Calculated properties

formula & symmetry & case & functional & remark & result & measured \\
\hline
CrTiO5 & P-1 & - & r2SCAN+rVV10 & - & crystallographic density Dx 3.67 g/cm^3; E_hull (compound itself excluded from the hull) 31 meV/atom; cohesion energy 5.66 eV/atom & - \\
Sr2ZrO4 & Cmce & (010)-oriented surface & r2SCAN+rVV10 & - & E_vac − E_VBM 4.4 eV & - \\
NaBaH3 & Pm-3m & - & r2SCAN meta-GGA & - & volume 15 Å³/atom & - \\
Y2CdSe4 & P2/c & - & r2SCAN+rVV10 & - & net magnetization 0.0 μB/atom & - \\
2H-cadmium(II) iodide & - & - & HSE06 hybrid DFT & - & computed bandgap 3.2 eV & band gap = 3.48 eV (an indirect gap, at 77 K, by optical absorption, on a single crystal) \\
YTa5Ru4 & P4/mmm & - & GGA-PBEsol & - & heat of formation -0.3 eV/atom & - \\
Mg2In & Cmcm & - & r2SCAN meta-GGA & - & crystallographic density Dx 3.97 g/cm^3; cohesion energy 2.03 eV/atom; D(EF) 0.37 per eV per atom & - \\
lucabindiite (KAs4O6Cl) & - & - & r2SCAN+rVV10 & - & volume 17 Å³/atom & volume = 17.68 Å³/atom (diffraction) \\
LiYTe2 & R-3m & - & HSE06 hybrid DFT & - & computed smallest direct gap 2.88 eV & - \\
Pb2BiF7 & I4 & - & r2SCAN meta-GGA & - & crystallographic density Dx 8.22 g/cm^3; E_hull (compound itself excluded from the hull) -3 meV/atom & - \\
Ba2Cu2O3 & C2/m & - & r2SCAN meta-GGA & - & computed bandgap 2.2 eV & - \\
Cu(111) (T = 300 °C, p = 100 Pa) & - & - & VASP (RPBE) & counted from water less hydrogen & ΔE_O 1.02 eV & - \\
cubic double perovskite PMW & - & - & HSE06 hybrid DFT & - & computed bandgap 3.5 eV & - \\
Ta2B (ditantalum boride) & Cmcm & (021)-oriented surface & r2SCAN meta-GGA & - & surface energy σ 3.4 J/m^2 & - \\
RbAu4Sn5 & I-4 & (211)-oriented surface & r2SCAN meta-GGA & - & surface energy σ 0.4 J/m^2 & - \\
3 × 10¹⁶ cm⁻³ doped, 1.4 µm thick GaIn3P4 layer & - & - & VASP (mBJ) & - & BV 64.0 V; log10(J_tunnel) at VBR -16.2 A/cm²; ionization threshold energy for electrons 3.18 eV; electron drift speed at breakdown 0.512 10⁷ cm/s; E-field for a hole avalanche coefficient βp of 10⁴ cm⁻¹ 0.541 MV/cm & - \\
TmPdAs & Pnma & - & r2SCAN meta-GGA & 4f levels left out & computed bandgap 0.0 eV & - \\
Li2PbCl6 & P-31m & - & HSE06 hybrid DFT & - & computed bandgap 2.7 eV & - \\
Si: silicon with 2 B added and 4 Si removed, in charge state −1, structure f3adf7 & - & - & our DFT code (PBEsol) & - & energy change from the start -3.27 eV & - \\
MgAu8 & P-31m & - & r2SCAN meta-GGA & - & heat of formation -0.1 eV/atom & - \\
BaCaPt2 & Pmmn & - & r2SCAN meta-GGA & - & heat of formation -0.9 eV/atom & - \\
LaNiZn4 & P-6m2 & - & r2SCAN meta-GGA & - & heat of formation -0.3 eV/atom & - \\
CsLiO & Pnma & - & HSE06+D3 & - & heat of formation -1.5 eV/atom & - \\
Cd PKA in GaAs (ε = −2.5%) & - & - & GGA-PBEsol & - & defect-pair relaxation volume -11.9 Å^3 & - \\